| crystal | symmetry | system | observed | method | remark | result |
|---|---|---|---|---|---|---|
| HfPtNiGa | P-6m2, hexagonal | - | - | DFT-PBEsol | - | density of states within about 0.2 eV of the Fermi level 0.513 states/eV per atom; shear modulus (Hill average) 69.54 GPa; Young's modulus (Hill average) 185.6 GPa; elastic constant C11 279.9 GPa; elastic constant C12 155.8 GPa; elastic constant C13 122.3 GPa |
| ZrHf3N4 | I4/mmm | on the lattice of ZrTi3N4 | - | HSEsol | - | density of states within about 0.2 eV of the Fermi level 0.228 states/eV per atom |
| TiTaGaC | P-3m1, trigonal | biaxial ε∥ = +1.5%, (0001) plane | - | DFT-r2SCAN | - | density of states within about 0.2 eV of the Fermi level 0.302 states/eV per atom; energy relative to the unstrained cell 6.998 meV/atom; mean in-plane stress, positive in tension 5.233 GPa |
| CaAgZnSi2 | I-4m2, tetragonal | ε_biax = +3% in the (001) plane, all other strains zero | - | OFR2 | - | density of states within about 0.2 eV of the Fermi level 0.216 states/eV per atom; energy relative to the unstrained cell 16.53 meV/atom; mean in-plane stress, positive in tension 4.873 GPa |
| Si3C2 | Cm | +0.8% biaxial strain in the (001) plane | - | r²SCAN+D4 | - | density of states within about 0.2 eV of the Fermi level 0.136 states/eV per atom |
| platinum diantimonide (PtSb2) | Fm-3m, cubic | - | - | SCAN | - | density of states within about 0.2 eV of the Fermi level 0.306 states/eV per atom |
| VTa | P4/nmm, tetragonal | keeping the VW lattice | - | DFT-PBEsol | - | density of states within about 0.2 eV of the Fermi level 1.378 states/eV per atom; mean Fermi velocity 4.320 10⁵ m/s; Drude plasma energy (mean over directions) 7.894 eV; Drude plasma energy (in the basal plane) 7.874 eV; Drude plasma energy (along c) 7.933 eV; resistivity times mean free path, ρλ (mean over directions) 4.200 10⁻¹⁶ Ω m² |
| Nb2Ni | Fmmm | - | - | DFT-HSE06 | - | density of states within about 0.2 eV of the Fermi level 0.608 states/eV per atom; mean Fermi velocity 5.585 10⁵ m/s |
| Sr2Cu2GeSi | P4mm, tetragonal | - | - | DFT (LDA) | - | density of states within about 0.2 eV of the Fermi level 0.470 states/eV per atom |
| GaGe2Sb | I-42d, tetragonal | - | - | optB88-vdW | - | density of states within about 0.2 eV of the Fermi level 0.038 states/eV per atom |
| Nb4CN | Cmmm, orthorhombic | - | - | AM05 | - | density of states within about 0.2 eV of the Fermi level 0.646 states/eV per atom |
| La2Ni3Ge | P-6m2, hexagonal | biaxial ε∥ = +0.5%, (0001) plane | - | DFT (LDA) | - | density of states within about 0.2 eV of the Fermi level 0.646 states/eV per atom; energy relative to the unstrained cell 0.544 meV/atom; mean in-plane stress, positive in tension 0.933 GPa |
| Zr6MnIn2 | P-62m, hexagonal | - | - | DFT-PBEsol | - | density of states within about 0.2 eV of the Fermi level 0.985 states/eV per atom; shear modulus (Hill average) 40.74 GPa; Young's modulus (Hill average) 108.2 GPa; elastic constant C11 162.8 GPa; elastic constant C12 82.94 GPa; elastic constant C13 74.31 GPa |
| tin monoselenide (SnSe) | P3m1, trigonal | biaxial ε∥ = -2.4%, (0001) plane | - | rVV10 | doubtful: it relaxed to a cell whose proportions differ from the given one's by over 8% | density of states within about 0.2 eV of the Fermi level 0.100 states/eV per atom; energy relative to the unstrained cell 5.487 meV/atom; mean in-plane stress, positive in tension -1.257 GPa |
| fct CoPt | - | -2% uniaxial deformation along [001] | CoPt (P4/mmm): ordered moment = 1.7 μB (for Co, on a powder) | revTPSS | - | density of states within about 0.2 eV of the Fermi level 0.963 states/eV per atom; mean Fermi velocity 4.111 10⁵ m/s; spin polarisation near the Fermi level -59.68 %; largest spin moment on one atom 1.905 μB; energy relative to the unstrained cell 3.759 meV/atom; uniaxial stress, positive in tension -4.546 GPa |
| ZrTiPbN2 | Cmcm, orthorhombic | - | - | DFT-HSE06 | - | density of states within about 0.2 eV of the Fermi level 0.190 states/eV per atom |
| NbMoSeTe3 | P3m1, trigonal | - | - | optB88-vdW | - | density of states within about 0.2 eV of the Fermi level 0.627 states/eV per atom |
| LuCoIrGe2 | I-4m2, tetragonal | biaxial ε∥ = -0.75%, (001) plane | - | DFT-PBEsol | - | density of states within about 0.2 eV of the Fermi level 0.410 states/eV per atom; energy relative to the unstrained cell 1.515 meV/atom; mean in-plane stress, positive in tension -2.048 GPa |
| ScZrRuCo | P4mm | +1.2% biaxial strain in the (100) plane | - | TPSS | - | density of states within about 0.2 eV of the Fermi level 0.433 states/eV per atom; mean Fermi velocity 3.335 10⁵ m/s |
| WAg5 | R32, rhombohedral | - | - | DFT-PBEsol | doubtful: the cells may be in different spin or electronic states, so their differences needn't come from the stated change | density of states within about 0.2 eV of the Fermi level 0.983 states/eV per atom; Drude plasma energy (mean over directions) 2.697 eV; Drude plasma energy (in the basal plane) 2.381 eV; Drude plasma energy (along c) 3.239 eV; resistivity times mean free path, ρλ (mean over directions) 13.69 10⁻¹⁶ Ω m²; resistivity times mean free path, ρλ (in the basal plane) 17.46 10⁻¹⁶ Ω m² |
| Hf2Ti2C | P-3m1, trigonal | - | - | DFT-HSE06 | - | density of states within about 0.2 eV of the Fermi level 0.424 states/eV per atom; shear modulus (Hill average) 90.12 GPa; Young's modulus (Hill average) 220.2 GPa; elastic constant C11 287.5 GPa; elastic constant C12 84.10 GPa; elastic constant C13 49.92 GPa |
| Sr2RuAuSi2 | P-4m2 | - | - | DFT-PBEsol | - | density of states within about 0.2 eV of the Fermi level 0.408 states/eV per atom; shear modulus (Hill average) 30.14 GPa; Young's modulus (Hill average) 69.94 GPa; elastic constant C11 122.3 GPa; elastic constant C12 46.44 GPa; elastic constant C13 23.01 GPa |
| LaZnSn2Si | I4mm, tetragonal | - | - | r²SCAN+SOC | - | density of states within about 0.2 eV of the Fermi level 0.338 states/eV per atom |
| CuInBi | P6_3mc, hexagonal | - | - | WC | - | density of states within about 0.2 eV of the Fermi level 0.470 states/eV per atom |